Formula  Symmetry  experimental value  Functional  Result
iron platinum  Pmma  FePt (P4/mmm): bulk modulus = 208.1 GPa (293 K, electromagnetic acoustic resonance)  DFT (r2SCAN)  B_0 212 GPa
YGa2BO6  C2/c  -  r2SCAN shifted to the HSE06 gap  direct absorption edge (α = 1 μm⁻¹) 5.54 eV; computed absorption onset relative to the band gap 0.17 eV; direct absorption edge (α = 10 μm⁻¹) 6.32 eV; α_direct at λ = 589 nm 0.00 per μm; ideal PCE at 0.5 μm absorber thickness (direct transitions only) 0.0 %
Ni9In2Ga  P4/mmm  -  DFT (r2SCAN)  11 component of the elastic stiffness tensor in Voigt notation 243 GPa; 12 component of the elastic stiffness tensor in Voigt notation 149 GPa; 13 component of the elastic stiffness tensor in Voigt notation 152 GPa; 33 component of the elastic stiffness tensor in Voigt notation 239 GPa; 44 component of the elastic stiffness tensor in Voigt notation 115 GPa; 66 component of the elastic stiffness tensor in Voigt notation 115 GPa
Ca2RuPtSn4  Amm2  -  DFT (r2SCAN)  Sn 5p orbital occupancy per atom 2.9; band center ε_5p − E_F of occupied Sn states -3.16 eV
Sr2LaMn2O7  I4/mmm  -  r2SCAN+U  orbital-resolved DOS at E_F for Sr 4d (eV⁻¹ per Sr atom) 0.004; orbital-resolved DOS at E_F for La 5d (eV⁻¹ per La atom) 0.003; orbital-resolved DOS at E_F for La 4f (eV⁻¹ per La atom) 0.001; orbital-resolved DOS at E_F for Mn 3d (eV⁻¹ per Mn atom) 0.21; orbital-resolved DOS at E_F for O 2p (eV⁻¹ per O atom) 0.043
K2ZnGe2O6  C2221  -  DFT (r2SCAN)  V_zz at the K nucleus 2.32 ×10²¹ V/m²; η of the EFG at K 0.81; K quadrupolar coupling constant C_Q (absolute value) 3.39 MHz; highest K NQR frequency 1.87 MHz; V_zz at the Zn nucleus 2.60 ×10²¹ V/m²; η of the EFG at Zn 0.14
yttrium zirconate  P21  -  r2SCAN + SOC  energy separation of the spin-split valence bands 4 meV; spin-orbit-induced spin splitting in the conduction band 5 meV
BaAc2MnS5  I4/mcm  -  r2SCAN+rVV10  basal-plane hole effective mass 3.9 m0; hole effective mass along the c axis 1.7 m0
Ca2PtGa6  P-3m1  -  DFT (r2SCAN)  V_zz at the Ca nucleus 1.47 ×10²¹ V/m²; η of the EFG at Ca 0.00; Ca quadrupolar coupling constant C_Q (absolute value) 1.45 MHz; highest Ca NQR frequency 0.310 MHz; V_zz at the Ga nucleus -5.64 ×10²¹ V/m²; η of the EFG at Ga 0.33
YSc2AlS6  R3  -  DFT (r2SCAN)  E above hull 88 meV atom⁻¹; cohesive energy per atom 5.28 eV atom⁻¹; density 3.12 g cm⁻³
barium ditelluride  C2/c  -  r2SCAN+rVV10  m* of holes at 2° from the a-axis 0.61 m0; effective mass of holes in the b direction 1.6 m0; hole effective mass at 2° from the normal to the ab plane 4.3 m0
Zr2NiAl3  R-3m  -  DFT (r2SCAN)  abs. cross section per particle volume (small sphere in water, 400–700 nm) 15 μm²/μm³; abs. cross section per particle volume (small sphere in water, 700–1350 nm) 4.9 μm²/μm³
tavorite iron fluorosulfate  C2/c  -  r2SCAN+U  V_zz at the F nucleus 11.4 ×10²¹ V/m²; η of the EFG at F 0.22
MgSO3  R-3  -  DFT (r2SCAN)  S 3p orbital occupancy per atom 2.1; occupied S 3p band center relative to the valence band maximum -5.36 eV; O 2p orbital occupancy per atom 5.1; occupied O 2p band center relative to the valence band maximum -3.81 eV
Fr2TlF3  Cmcm  -  r2SCAN shifted to the HSE06 gap  static refractive index n(0) 1.75; ion-clamped dielectric constant 3.06; RI at 589 nm 1.79; static electronic birefringence 0.040; refractive-index anisotropy at 589 nm 0.065; Abbe value 23
CuCo2FeCr8S16  R3m  -  DFT (r2SCAN)  magnetic Curie temperature 277 K; T_MF 382 K; paramagnetic Curie–Weiss temperature -263 K; total magnon bandwidth W_mag 84 meV; spin-wave stiffness 362 meV Å²; exchange stiffness 3.9 pJ/m